First-principles data

According to DFT (LDA), cubic K3InCl6 in #225 has a calculated band-gap energy of 3.41 eV. Experiment gives CaGa2 (P63/mmc) a formation enthalpy of -116 kJ/mol (give or take 0.05, at 298 K, by liquid-gallium solution calorimetry). According to PET-MAD-S 1.6 (machine-learned potential), tetragonal CaGa2 in #141 has a ΔEf of -0.57 eV atom⁻¹. At the PW91 level, KHfPBr2 in P-6m2 shows a conduction-band effective mass of 1.15 m₀. At the DFT-PBEsol level, orthorhombic La2Zr2O7 in #36 shows a calculated band-gap energy of 3.70 eV. At the DFT (LDA) level, RuPdNi2Ge4 in Pm (+0.75% biaxial strain in the (100) plane) shows a density of states N(E) averaged over approximately EF ± 0.2 eV of 0.393 states/eV per atom. Measurements on Mg2TiO4 (Fd-3m) at ambient pressure find a density of 3.52 g/cm³ (293 K). Measurements on Mg2TiO4 (qandilite, Fd-3m) at ambient pressure find a = 8.442 Å (powder, 298 K, XRD Rietveld). According to DFT-PBEsol, normal spinel Mg2TiO4 in #227 (P = 2.5 GPa) has a cell length a of 8.337 Å, a mass density of 3.678 g/cm³, a mean NN distance of 1.899 Å, a minimum distance from O to its nearest neighbors of 1.831 Å, a distance from oxygen to the furthest atom in its first coordination sphere of 1.831 Å and a ΔV/V of -1.499 %. According to GFN1-xTB (tight binding), hexagonal NbWSe4 in #187 (under biaxial strain of -3.6% in the (0001) plane) has a lowest optical-branch frequency at the BZ center (negative for an imaginary mode) of 19.08 cm^-1. According to DFT-PBEsol, trigonal CoNi2Si6 in #164 (+1.2% uniaxial strain parallel to [0001]) has a volume per atom of 12.8 Å^3/atom. According to rigid-ion Morse (force field), orthorhombic ordered Mg0.75Zn0.25O in #65 (under biaxial strain of -1.2% in the (001) plane) has a volume per atom of 9.3 Å^3/atom. At the TPSS level, cubic ordered Mg0.75Zn0.25Te in #215 (under biaxial strain of +1% in the (111) plane) shows a conduction-band effective mass of 0.18 m₀. Experiment gives unstrained HfO2 (monoclinic, P21/c) a band gap of 5.8 eV. At the DFT (LDA) level, tetragonal HfO2 (under biaxial strain of +0.5% in the (001) plane) shows a calculated band-gap energy of 4.36 eV. According to hybrid DFT (HSE06), a two-dimensional (2D) nanosheet of MnBi2Te4 (isotropic in-plane strain of -0.8%) (remark: doubtful: the step to a band edge, which was taken from another method's bands, may not hold here) has a valence band maximum below the vacuum level of 5.17 eV. According to DFT-PBE, cubic HfVMnOs in #216 (remark: doubtful) has a density of states N(E) averaged over approximately EF ± 0.2 eV of 0.266 states/eV per atom. According to PET-OMat-S (machine-learned potential), orthorhombic Mo2CrN3 in #36 (under biaxial strain of -1.2% in the (001) plane) has an E_strain of 3.242 meV/atom and an average in-plane stress (tensile positive) of -4.882 GPa. At the PET-MAD-S 1.6 (machine-learned potential) level, rhombohedral Pb2SnHfO6 in #160 (-3% uniaxial strain parallel to [11-20]) shows an E_strain of 8.195 meV/atom and an applied uniaxial stress (σ > 0 for tension) of -6.174 GPa. According to PET-OMat-S (machine-learned potential), rhombohedral Co3PtGeSi3 in #146 (biaxially strained by +1.5% in the (11-20) plane, cell otherwise fixed) has an E_strain of 7.065 meV/atom and an average in-plane stress (tensile positive) of 5.796 GPa.